Calculated properties

## ZrSe2 [P-6m2], sheet, 1 layer
HSE03 results
computed Eg (direct): 1.695 eV
experiment: bulk ZrSe2 (P-3m1): smallest direct gap 1.61 eV

## Ba₂CaF₆ [Immm]
optB88-vdW results
computed Eg (direct): 6.648 eV

## InSbSe [Pm], two-dimensional (2D) nanosheet, 4-layer-thick film
HSE06+D3 results
computed Eg (direct): 0.845 eV

## AlBiO₄(100) surface [Cmmm], t_film = 6.5 Å
HSE06 results
computed Eg (direct): 0.858 eV

## K₂HgGeSe₄(100) surface [I-42m], t_film = 4.0 Å
HSE06 results
computed Eg (direct): 3.028 eV

## Sr2Zn3As2O2 [I4/mmm], (100) surface, 6.1 Å film
r2SCAN results
computed Eg (direct): 0.626 eV

## Al₃BN₂P₂(11-20) surface [P3m1], t_film = 8.2 Å
HSE12s results
computed Eg (direct): 1.943 eV

## NaLuPo₂(11-20) surface [R-3m], t_film = 8.8 Å
HSE06 results
computed Eg (direct): 1.945 eV

## InSb₃Se₆(010) surface [P2₁/m], t_film = 8.2 Å
HSEsol results
computed Eg (direct): 1.657 eV

## SrNiH₆ [R-3m]
HSEsol+SOC results
computed Eg (direct): 3.567 eV
harmonic average of the effective mass of holes over crystal directions: 0.492 m_0

## RbCl₂F(010) surface [Cm], t_film = 11.5 Å
HISS results
computed Eg (direct): 5.199 eV

## AgBi₃O₄Br₂(110) surface [Amm2], t_film = 7.8 Å
HSE06 results
computed Eg (direct): 2.867 eV